First-principles data

compound & symmetry & case & method & volume [Å3/atom] & observed \\
\hline
L1₁-ordered CuPt & - & at 20 GPa & PBE & 12.9 & - \\
cubic CdS & F-43m & at 2 GPa & r²SCAN & 24.5 & CdS (F-43m) at ambient pressure: volume = 24.81 Å³/atom (diffraction) \\
STeZn2 & R3m & +1.5% biaxial strain in the (0001) plane & Stillinger-Weber (force field) & 24.7 & - \\
Pt2Cu & P-3m1 & - & rVV10 & 14.9 & - \\
MgO2Zn & P3m1 & -2% biaxial strain in the (0001) plane & PBEsol & 11.6 & - \\
C2NbW & Imm2 & - & PBEsol & 10.8 & - \\
TaMo & Pm-3m & - & AM05 & 16.3 & - \\
RuPd3 & Pm-3m & - & PET-OMAD-S (machine-learned potential) & 14.2 & - \\
KLaTe2 & R-3m & - & PBEsol & 37.7 & volume = 38.36 Å³/atom (diffraction) \\
LaRuSi3 & I4mm & - & PBEsol & 17.7 & - \\
Cu3Sc2GaO6 & C2/m & - & PET-OMAD-S (machine-learned potential) & 12.0 & - \\
LiBC & P63/mmc & at 6 GPa & r²SCAN & 7.2 & - \\
L12 Ag3Mg & Pm-3m & - & r2SCAN+D3(BJ) & 17.0 & volume = 17.34 Å³/atom (diffraction) \\
AlGaN2 & R3m & -1.6% biaxial strain in the (0001) plane & rev-vdW-DF2 & 10.8 & - \\
KInS2 & R-3m & - & PET-OMat-S (machine-learned potential) & 24.7 & KInS2 (C2/c): volume = 27.91 Å³/atom (diffraction) \\
HfPtRuSi2 & I-4m2 & - & PBE & 15.7 & - \\
AlCTiW & P6_3mc & - & PBEsol & 13.1 & - \\
CsCl-type CuSc & - & - & LDA & 15.7 & volume = 17.26 Å³/atom (diffraction) \\
MgO & Fm-3m & - & PBE & 9.6 & volume = 9.34 Å³/atom (diffraction) \\
B2 AgMg & - & - & PBE & 18.5 & volume = 18.00 Å³/atom (diffraction) \\
Be2C & Fm-3m & -3% biaxial strain in the (001) plane & PET-OMat-S (machine-learned potential) & 6.4 & unstrained Be2C (Fm-3m): volume = 6.77 Å³/atom (diffraction) \\
NaTl-type LiCd & Fd-3m & - & PBE & 18.7 & - \\
Si4TaW & P4/mmm & - & r²SCAN & 13.9 & - \\
Ag2Si2Sr & I4/mmm & - & LDA & 18.9 & volume = 20.11 Å³/atom (diffraction) \\
hcp Cd & - & - & RPBE+D3 & 23.5 & volume = 21.59 Å³/atom (diffraction) \\
BN & F-43m & at 12 GPa & r²SCAN & 5.7 & BN (F-43m) at ambient pressure: volume = 5.91 Å³/atom (diffraction) \\
Cu3Sb & Fm-3m & - & MACE-MPA-0 (machine-learned potential) & 15.2 & - \\
wurtzite AlN & P63mc & +2% uniaxial strain along [11-20] & PBEsol & 10.6 & unstrained AlN (P63mc): volume = 10.43 Å³/atom (diffraction) \\
CNNaS & R3m & - & r²SCAN & 19.4 & CNNaS (Pnma): volume = 19.36 Å³/atom (diffraction) \\
PdSe & P6_3/mmc & - & PBE & 18.7 & PdSe (P42/mbc): volume = 19.50 Å³/atom (153 K, diffraction) \\
B2 RuTi & Pm-3m & - & optB88-vdW & 14.6 & volume = 14.42 Å³/atom (diffraction) \\
AgTi2 & I4/mmm & - & PET-OMat-S (machine-learned potential) & 17.3 & - \\